Na3LiAl4O8 [C2]; PBEsol; ⟨d⟩ from the Na site to its 2 NNs: 2.244 angstrom
sodalite-type Al₆Ca₄O₁₃, -3% biaxial strain in the (001) plane; PBE; ρ: 2.594 g/cm3; average nearest-neighbor distance ⟨dNN⟩: 1.868 angstrom; d_min(Al–first shell): 1.760 angstrom; longest Al–X distance (X = first-shell neighbor): 1.766 angstrom; perpendicular strain ε⊥ along the (001) normal: 3.252 % [experimental value: unstrained Al6Ca4O13 (sodalite type, I-43m): density 2.5 g/cm³ (single crystal, directly measured density)]
As₄LaSr₂Ta [C2/m], +1% uniaxial strain along [010]; optB86b-vdW; near-Fermi-level density of states (DOS, window half-width ≈ 0.2 eV): 0.210 states/eV per atom; strain energy: 0.646 meV per atom; σ (uniaxial, tension positive): 0.776 GPa
AlFe₂O₆Sc [R3]; r2SCAN0; net spin moment: 0.0 Bohr magnetons per atom
CoMoO₆Sc₂ [C2/m]; PBE (remark: doubtful); cell volume per atom: 12 Å³ per atom
BeO₄Se [I-4]; PBEsol; ρ: 3.214 g/cm3; average nearest-neighbor distance ⟨dNN⟩: 1.634 angstrom; lattice constant a: 4.703 angstrom; unit-cell parameter c: 7.099 angstrom
hexagonal BN, at 1.5 GPa; LDA; cell volume per atom: 8 Å³ per atom [experimental value: BN (P63/mmc) at ambient pressure: volume 9.04 Å³/atom (diffraction)]
Mo₃NbW₂ [C2/m]; PET-MAD-S 1.6 (machine-learned potential); incompressibility: 188 GPa
MoS₃TaTe [P3m1]; PBEsol (remark: doubtful: it includes the strain energy of another functional's geometry); formation energy from the elements: -0.8 eV per atom
AlAsO₄ [P3₁21], +2% biaxial strain in the (0001) plane; PBE; calculated direct gap Eg,dir: 3.842 eV
Cu₃InO₂ [R-3m], at 5 GPa; PET-OMAD-S (machine-learned potential); cell volume per atom: 14 Å³ per atom
NiPdSi₂Ti₂ [P2₁/m]; WC (remark: doubtful: the average over energy may be far from the value at the Fermi level itself, and can even change the other way); near-Fermi-level density of states (DOS, window half-width ≈ 0.4 eV): 0.534 states/eV per atom